DFT results

Compound  Space group  Case  Theory  Remark  Volume [A^3/atom]  experimental value
CdZn2In2O6  R3m, no. 160  at 5 GPa  HSE06 hybrid DFT  -  13.0  -
TiIr5P  P4/mmm, no. 123  -  vdW-DF-C09  -  14.3  -
β-MoGe2  I4/mmm  -1.2% uniaxial strain along [100]  r2SCAN meta-GGA  -  14.9  unstrained MoGe2 (Pnma): volume 15.65 Å³/atom (diffraction)
Cu2GaIn3  P-4m2  -  DFT (PBEsol)  -  19.4  -
Li2BeSnSe4  I-4, no. 82  -  r2SCAN meta-GGA  -  23.1  -
Sc4Hf2AlInC2  I4/mmm, no. 139  -  DFT (PBEsol)  -  17.8  -
Cs2Y2S3Te  P3m1  -3% biaxial strain in the (0001) plane  r2SCAN meta-GGA  -  30.1  -
molybdenum trifluoride  R-3c, no. 167  -  mBEEF  not the ground state  14.3  volume 14.10 Å³/atom (diffraction)